Calculated properties

sulfur (C2/m) / r2SCAN / mean density of states in a window of roughly ±0.2 eV centred on E$_F$: 0.168 states/eV per atom / average Fermi velocity: 6.195 10⁵ m/s
Fe$_4$Co$_5$Ni (P4/mmm), under uniaxial strain of +3% in the [100] direction / PBEsol / calculated band gap: 0.00 eV
TiNbSi$_2$ (Pmm2) / PBEsol / density ρ: 5.498 g/cm3 / mean nearest-neighbour (NN) spacing: 2.586 Å / length of lattice vector a: 3.518 Å / lattice parameter b: 3.770 Å / cell parameter along the c axis: 4.485 Å / mean bond length between the Nb site and its 12 nearest neighbours: 2.791 Å
ZrSi$_5$C$_2$Ge$_4$ (Pm) / PET-MAD-S 1.6 (machine-learned potential) / isotropic shear modulus μ (Hill approximation): 46.37 GPa / E$_{VRH}$: 119.0 GPa
SrLuCuS$_3$ (Cmcm), (001)-plane biaxial strain: +1.5% / r2SCAN / length of lattice vector a: 3.952 Å / lattice parameter b: 13.17 Å / cell parameter along the c axis: 9.948 Å / density ρ: 5.417 g/cm3 / mean nearest-neighbour (NN) spacing: 2.503 Å / shortest Sr–neighbor distance in the first coordination shell: 3.016 Å [experiment: SrLuCuS3 (Cmcm): a = 3.911, b = 12.95, c = 10.021 Å (powder XRD, on the paper's own axes)]
InGaSe2 (Pm) / GW (G₀W₀@PBE) / calculated minimum direct band gap: 1.145 eV
In$_5$PAs$_4$ (R3m) / PBEsol / enthalpy of formation: -0.19 eV/atom
In$_2$AlP$_2$As (P3m1) / PBE / enthalpy of formation: -0.32 eV/atom